PET-OMat-S (machine-learned potential) run on ZrCoAs (F-43m) (remark: without LO-TO splitting) finished: top zone-centre optical mode = 245 cm^-1
Tersoff (force field) run on 2H-elemental silicon finished: cell volume per atom = 20.0 Å^3/atom [experimental value: Si (Fd-3m): volume 20.02 Å³/atom (diffraction)]
PBEsol+SOC run on AuPt3 (Pmmm) finished: average DOS within approximately ±0.2 eV of the Fermi level = 1.193 states/eV per atom, average Fermi velocity = 3.054 10⁵ m/s
HSE06 run on Rh3Ag2Sb (P-3m1), -2.4% biaxial strain in the (0001) plane finished: average DOS within approximately ±0.2 eV of the Fermi level = 0.504 states/eV per atom, ΔE vs. the undeformed cell = 20.44 meV per atom, half-trace of the in-plane stress tensor (compression negative) = -9.128 GPa
r2SCAN+rVV10 run on hexagonal WSSe (P-6m2, #187) finished: calculated minimum direct band gap = 1.095 eV [experimental value: WSSe (alloy, P63/mmc): optical gap 1.77 eV (1 layer, micro-photoluminescence peak)]
r2SCAN run on cubic MgScIrCu (F-43m, #216) finished: C44 = 66.78 GPa, Poisson's ratio (Hill) = 0.344, polycrystalline P-wave velocity = 4.636 km s⁻¹, transverse wave speed cT in a polycrystalline solid = 2.259 km s⁻¹, elastic-constant Debye temperature TD = 300.6 K
HISS run on orthorhombic ScIrGa2 (Cmcm, #63) finished: calculated bandgap = 0.00 eV
HSE06 run on trigonal Mg3Cd2HgTe6 (P3m1, #156) finished: lowest zone-centre optic mode frequency (negative when imaginary) = 18.35 cm^-1